epsilon-FeSi-type nickel monosilicide / r2SCAN, from the optical spectrum / plasma frequency ωp of the free electrons 2.93 eV [measured: NiSi (Pnma): plasma energy 3.8 eV (Drude fit to optical constants)]
YbCo2Si2 (I4/mmm) / DFT-r2SCAN / ρ_calc 8.08 g/cm^3 / energy above the convex hull of competing phases -102 meV/atom / E_coh per atom 4.84 eV/atom / density of states at the Fermi level 0.81 per eV per atom
SrInI (P-3m1) / r2SCAN+rVV10 / average volume per atom 38.9 Å^3/atom
orthorhombic Mg₄Te₃S (Pmm2, no. 25) / DFT-HSE06 / calculated band gap 2.66 eV
trigonal B₂AsS (P3̄m1, no. 164) / r2SCAN+rVV10 (remark: or more) / effective hole mass mh* along the direction of largest mass 50 m_0
BaThTe4 (P-1) / r2SCAN+rVV10 / calculated band gap 0.00 eV
orthorhombic SrAl₂SiO₆ (Cmcm, no. 63), temperature: 300 / Boltzmann equation in PET-MAD, on a structure that the potential relaxed and DFT didn't / average phonon thermal conductivity at 300 K from Boltzmann transport with an ML potential 17.41 W/(m·K) / largest eigenvalue of the κl tensor at 300 K (MLIP + BTE) 22.13 W/(m·K) / smallest principal value of the MLIP-based BTE lattice thermal conductivity tensor at 300 K 8.63 W/(m·K) / lattice thermal conductivity anisotropy ratio κ_max/κ_min at 300 K (BTE, machine-learned potential) 2.56 / Tr(κL)/3 of the isotope-pure crystal at 300 K from the phonon Boltzmann equation with an ML interatomic potential 17.50 W/(m·K) / MLIP-predicted mean relative line width of the phonon modes at 300 K from the Peierls-Boltzmann equation 1.0 %
rhombohedral TaSeS (R3m, no. 160) / DFT-r2SCAN / ρ_calc 7.60 g/cm^3 / energy above the convex hull of competing phases 21 meV/atom / E_coh per atom 5.53 eV/atom / density of states at the Fermi level 0.56 per eV per atom
Li2SnSe3 (Cc) / r2SCAN, of the electrons alone, at long wavelengths / optical birefringence 0.109 / index of refraction 2.280
orthorhombic Pb₂SeBr₂ (Pnma, no. 62) / DFT-HSE06 / calculated smallest direct gap 2.29 eV
tetragonal Rb₄Cd₂In₇As₃ (rubidium cadmium indium arsenide) (P4mm, no. 99) / the learned potential PET-MAD, at its own relaxed structure and not DFT's / MLIP-relaxed volume 30.12 Å^3/atom / MLIP formation energy (MLIP-relaxed structures) -0.369 eV/atom / ΔE_MLIP vs. competing phases (all phases MLIP-relaxed) 35 meV/atom
cubic intermetallic NbW₃ (Fm3̄m, no. 225) / PET-MAD, Reuss's bound at 300 K, on a structure that the potential relaxed and DFT didn't / Reuss bulk modulus at 300 K from a machine-learning interatomic potential 200.4 GPa
trigonal LiNbWO₆ (lithium niobium tungsten oxide) (P3, no. 143) / DFT-HSE06 / calculated smallest direct gap 4.35 eV
tetragonal mercury(II) molybdate (I4₁/a, no. 88) / r2SCAN+D4 / ΔEf -1.58 eV/atom
tetragonal intermetallic KLi₃Au₂ (P4/nmm, no. 129), spin polarisation off / DFT-r2SCAN / ΔEf -0.35 eV/atom
tetragonal cobalt(II) selenide (P4/nmm, no. 129) / DFT-PBE / total magnetic moment per atom 0.04 μB per atom